First-principles data

compound; space group; case; theory; remark; result; measured
Ga₂Te₃; Cc; -; HSE; -; calculated minimum direct band gap 1.54 eV; -
Sn2SiS6; C2/c; -; r2SCAN's bands fitted to HSE06's (with spin-orbit coupling); -; SOC-included HSE06 gap of the input bands 2.74 eV; -
NaNiIO6; P312; -; strained cells' stresses (r2SCAN+U); -; longitudinal modulus used as AMSET input 124 GPa; -
Nb4SiC2; Cmcm; -; anisotropic Eliashberg theory in PBEsol; -; anisotropic Eliashberg T_c 0.5 K; -
SnInCuSe₄; Imma; -; r²SCAN; -; ΔH_f -0.49 eV atom⁻¹; -
Al₂PbS₄; I422; -; HSE; -; HSE06 minimum same-k energy spacing from the lowest conduction band to the next near the conduction band minimum (up to 5 eV) 0.63 eV; -
SnTiO₄; P-42₁m; -; r²SCAN; -; "density ρ 5.67 g/cm^3; E_compound − E_competing phases 43 meV per atom; cohesive energy 5.77 eV atom⁻¹"; -
Ta₇GdO₁₉; P-6c2; -; Boltzmann equation in r2SCAN; without scattering by spins; κ_l,avg at T = 300 K (r²SCAN) 2.49 W m⁻¹ K⁻¹; -
La4Ni3O10; Cmce; -; r²SCAN; the magnetic order is undecided; net spin moment 0.24 μB/atom; -
Mn2SiB2; Cmmm; -; r²SCAN; -; net spin moment 0.00 μB/atom; -
beta-BeO; -; -; a model fitted to full electron-phonon transport (PBEsol, on bands fitted to HSE06's, with spin-orbit coupling); -; peak directionally averaged thermoelectric power factor for holes, predicted by a model fit to full matrix elements 45 μW/(cm K²); -
PtTi₃C₂; P6₃/mmc; (10-10) slab; r²SCAN; -; workfunction 4.23 eV; -
PtZnMgO₄; Imma; -; HSE; -; calculated minimum direct band gap 2.70 eV; -
Sn2Te5; C2/m; -; HSEsol; -; net spin moment 0.00 μB/atom; -
beta-Fe₂O₃; -; -; r2SCAN+U; -; "rigidity modulus 83 GPa; E-modulus 219 GPa"; "Fe2O3 (hematite, R-3c): Young's modulus 200 GPa (approximate); Fe2O3 (α-alumina structure, R-3c): shear modulus 88.2 GPa (single crystal, 300 K, dislocation shear modulus from single-crystal stiffnesses, not isotropic average)"
Ba2Pd2Sn; Immm; no spin; r²SCAN; -; volume per atom 28.2 A^3/atom; -
K₂SiAs₂; Ibam; -; r2SCAN+rVV10; -; bulk modulus B 26 GPa; -
Zr3GeSi; Cmmm; (221) surface; r²SCAN; -; specific surface energy 1.90 J/m^2; -
La₂O; P4/mmm; -; r2SCAN+rVV10; -; bulk modulus B 77 GPa; -
MgTa2O6; P42/mnm; -; r²SCAN; -; lattice contribution to the thermal conductivity at 300 K, maximized over direction (Boltzmann equation, r2SCAN functional) 7.05 W m⁻¹ K⁻¹; -
Ti₅CN₄; R-3m; -; r2SCAN, quasi-harmonic to first order; -; "mean linear thermal expansion coefficient at 300 K from r2SCAN 7.1 ×10⁻⁶ K⁻¹; average linear thermal expansion coefficient from 300 to 1000 K calculated with r2SCAN 8.76 ×10⁻⁶ K⁻¹; r2SCAN-calculated mean Grüneisen constant at 300 K 1.90; constant-volume thermal pressure coefficient at 300 K from the r2SCAN functional 6.01 MPa/K"; TiC0.2N0.8 (alloy, Fm-3m): linear thermal expansion coefficient 9.28 10⁻⁶/K (298 to 1273 K, high-temperature powder XRD)
ZrHfPb₂O₆; Cm; (010) slab; r²SCAN; -; specific surface energy 0.90 J/m^2; -
MnTiSe4; P-3m1; -; r²SCAN; -; "density ρ 5.07 g/cm^3; E_compound − E_competing phases -1 meV per atom; cohesive energy 3.99 eV atom⁻¹; total density of states (TDOS) at E_F 0.15 per eV per atom"; -
ZrSiO4; I41/amd; gap: HSE06, wavelength: 589, thickness: 500; r²SCAN; -; calculated Kane energy E_P of the lowest direct interband transition 0.03 eV; -
Hg₂GeSe₄; I-4; -; r2SCAN+rVV10; -; "density ρ 7.10 g/cm^3; E_compound − E_competing phases -13 meV per atom; cohesive energy 2.62 eV atom⁻¹"; density 7.09 g/cm³ (tetragonal, low-temperature modification, direct experimental density, not X-ray)
Sr2Au2Sn; P4/mbm; -; r2SCAN+rVV10; -; "intraband plasma frequency for a-axis polarisation 4.03 eV; plasma frequency along the b axis 4.03 eV; unscreened plasma frequency along c 5.13 eV; maximum plasma frequency over all directions 5.13 eV"; -
CaCu5-type Pt₅Sr; -; (11-21) slab; r2SCAN+rVV10; -; workfunction 4.64 eV; -
Sr₂Sc₂B₄O₁₁; P-1; (01-1) slab; r²SCAN; -; specific surface energy 0.69 J/m^2; -
UFeSr₂O₆; P2₁/c; -; r2SCAN+U; -; ΔH_f -3.08 eV atom⁻¹; -
Ti₄O; Pmmm; -; isotropic Eliashberg theory in r2SCAN; -; isotropic Eliashberg T_c 0.3 K; -
Sc₃AsTe; P2₁/m; (100) slab; r2SCAN+rVV10; -; specific surface energy 1.07 J/m^2; -
CuZn2GaTe4; I-42m; -; r2SCAN+rVV10; -; "lattice thermal conductivity along the a axis at 300 K from the Boltzmann transport equation with r2SCAN 13.18 W m⁻¹ K⁻¹; κ_ph(300 K) parallel to b from the Peierls–Boltzmann equation at the r²SCAN level 13.18 W m⁻¹ K⁻¹; r2SCAN BTE lattice thermal conductivity along c at 300 K 13.12 W m⁻¹ K⁻¹; Λ_50 at 300 K (phonon BTE, r2SCAN) 187.8 nm; average LTC at 300 K excluding isotope scattering, from r2SCAN Boltzmann transport calculations 13.51 W m⁻¹ K⁻¹; 4-phonon to total scattering rate ratio for heat-carrying modes (phonon BTE, r2SCAN, 300 K) 16.2 %"; -